BaCuAlH₆ [F4̄3m] | PET-OMat-S (machine-learned potential) | wavenumber of the lowest-lying optical phonon at the Brillouin zone centre (negative if imaginary): 104.1 1/cm
ScTlSe₂ [R3̄m], uniaxial [0001] strain of -2.4% | PET-OMat-S (machine-learned potential) | wavenumber of the lowest-lying optical phonon at the Brillouin zone centre (negative if imaginary): 48.29 1/cm
β-gallium mononitride, ε_biax = +2.4% in the (110) plane | Tersoff (force field) | wavenumber of the lowest-lying optical phonon at the Brillouin zone centre (negative if imaginary): 743.9 1/cm
IrRhAl₂ [P4/mmm] | DFT (r2SCAN) | wavenumber of the lowest-lying optical phonon at the Brillouin zone centre (negative if imaginary): 127.1 1/cm
Pb₂AuTaO₆ [Fm3̄m] | SevenNet-l3i5 (machine-learned potential) | wavenumber of the lowest-lying optical phonon at the Brillouin zone centre (negative if imaginary): -189.8 1/cm
GaBP₂ [R3m], ε_biax = +2% in the (0001) plane | DFT-PBE | wavenumber of the lowest-lying optical phonon at the Brillouin zone centre (negative if imaginary): 129.3 1/cm
MoAg [R3̄m] | MACE-MPA-0 (machine-learned potential) | wavenumber of the lowest-lying optical phonon at the Brillouin zone centre (negative if imaginary): 72.32 1/cm
Y2ScInN4 [R3m], -4.5% biaxial strain in the (0001) plane | DFT-PBEsol | wavenumber of the lowest-lying optical phonon at the Brillouin zone centre (negative if imaginary): 96.28 1/cm
TiSiN₂O [Cc], uniaxial [001] strain of +1% | DFT-PBEsol | wavenumber of the lowest-lying optical phonon at the Brillouin zone centre (negative if imaginary): 137.8 1/cm
tetragonal LaC2 [I4/mmm] | DFT (r2SCAN) | wavenumber of the lowest-lying optical phonon at the Brillouin zone centre (negative if imaginary): 281.9 1/cm
BAlAsBi [P3m1], using the BAlAsSb cell parameters | PET-OMat-S (machine-learned potential) | wavenumber of the lowest-lying optical phonon at the Brillouin zone centre (negative if imaginary): 33.43 1/cm
ordered InTe₀.₂₅Se₀.₅S₀.₂₅ [Cm] | MACE-MPA-0 (machine-learned potential) | wavenumber of the lowest-lying optical phonon at the Brillouin zone centre (negative if imaginary): -35.59 1/cm
HfHg2 [Fd-3m] | DFT-PBEsol | wavenumber of the lowest-lying optical phonon at the Brillouin zone centre (negative if imaginary): -63.80 1/cm
SrAl₂SnO₆ [R32] | SevenNet-0 (machine-learned potential) | wavenumber of the lowest-lying optical phonon at the Brillouin zone centre (negative if imaginary): -214.0 1/cm
YAlN₂ [P3m1] | SevenNet-0 (machine-learned potential) | wavenumber of the lowest-lying optical phonon at the Brillouin zone centre (negative if imaginary): 152.6 1/cm
ordered Sn₀.₂₅Ge₀.₂₅Si₀.₅O₂ [Pm] | rigid-ion Morse (force field) | wavenumber of the lowest-lying optical phonon at the Brillouin zone centre (negative if imaginary): -99.75 1/cm
In₂AlAs₃ [I4̄m2] | rev-vdW-DF2 | wavenumber of the lowest-lying optical phonon at the Brillouin zone centre (negative if imaginary): 46.28 1/cm
elpasolite (dipotassium sodium aluminum hexafluoride), +3% biaxial strain parallel to (110), zero out-of-plane strain | DFT-PBEsol | wavenumber of the lowest-lying optical phonon at the Brillouin zone centre (negative if imaginary): 31.84 1/cm | average ε∞: 1.979 | zero-frequency electronic refractive index (directional average): 1.407 [experimental value: unstrained K2NaAlF6 (Fm-3m): refractive index 1.376 (at 589 nm)]
Ta2O4S [C2/m] | SevenNet-0 (machine-learned potential) | wavenumber of the lowest-lying optical phonon at the Brillouin zone centre (negative if imaginary): -125.2 1/cm
ordered In₀.₆Ga₀.₄Sb [R3m] | MACE-MPA-0 (machine-learned potential) | wavenumber of the lowest-lying optical phonon at the Brillouin zone centre (negative if imaginary): 26.84 1/cm
SnWSe₄ [P6̄m2] | DFT (LDA) | wavenumber of the lowest-lying optical phonon at the Brillouin zone centre (negative if imaginary): 25.44 1/cm
SnPbSi₆ [R3m] | GFN1-xTB (tight binding) | wavenumber of the lowest-lying optical phonon at the Brillouin zone centre (negative if imaginary): 26.17 1/cm
NbWTe₄, nanosheet, biaxially strained in plane by +2% | DFT-PBE | wavenumber of the lowest-lying optical phonon at the Brillouin zone centre (negative if imaginary): 66.21 1/cm
sodium iodide [Fm3̄m], uniaxial [111] strain of -1.5% | DFT-PBEsol (remark: doubtful) | wavenumber of the lowest-lying optical phonon at the Brillouin zone centre (negative if imaginary): 127.1 1/cm
HfSnGe₂O₈ [Cmm2], ε_biax = +0.75% in the (001) plane | DFT-PBEsol | wavenumber of the lowest-lying optical phonon at the Brillouin zone centre (negative if imaginary): 97.18 1/cm | average ε∞: 4.638 | zero-frequency electronic refractive index (directional average): 2.154
A-lanthanum(III) oxide, ε_biax = +1.5% in the (0001) plane | DFT (r2SCAN) | wavenumber of the lowest-lying optical phonon at the Brillouin zone centre (negative if imaginary): 102.2 1/cm | average ε∞: 4.469 | zero-frequency electronic refractive index (directional average): 2.114 | birefringence (ne − no): -0.013 [experimental value: unstrained La2O3 (P-3m1): electronic permittivity 4 (refractive index squared), refractive index 2]
K₂BiNbO₆ [Pmm2] | MACE-MPA-0 (machine-learned potential) | wavenumber of the lowest-lying optical phonon at the Brillouin zone centre (negative if imaginary): -168.7 1/cm
InGaAlSb3 [Imm2] | DFT-PBEsol | wavenumber of the lowest-lying optical phonon at the Brillouin zone centre (negative if imaginary): 41.68 1/cm
SnSi7 [Amm2] | CHGNet 0.3.0 (machine-learned potential) | wavenumber of the lowest-lying optical phonon at the Brillouin zone centre (negative if imaginary): 38.77 1/cm
SnO2, sheet | DFT-PBE | wavenumber of the lowest-lying optical phonon at the Brillouin zone centre (negative if imaginary): 382.6 1/cm
IrPdCo2Ge4 [Pm] | PET-OMat-S (machine-learned potential) | wavenumber of the lowest-lying optical phonon at the Brillouin zone centre (negative if imaginary): 80.54 1/cm
CdHgSeTe [R3m], at 3 GPa | Stillinger-Weber (force field) | wavenumber of the lowest-lying optical phonon at the Brillouin zone centre (negative if imaginary): 52.47 1/cm